Calculated properties

CCr4OZn2 (space group #164) / PBEsol+SOC (remark: not the ground state; doubtful) / N(E) within ~0.2 eV of EF: 1.045 states/eV per atom
AgAlSe2 (space group #156) / DFT-PBEsol / computed smallest direct gap: 1.000 eV [measured: AgAlSe2 (I-42d): band gap = 2.55 eV]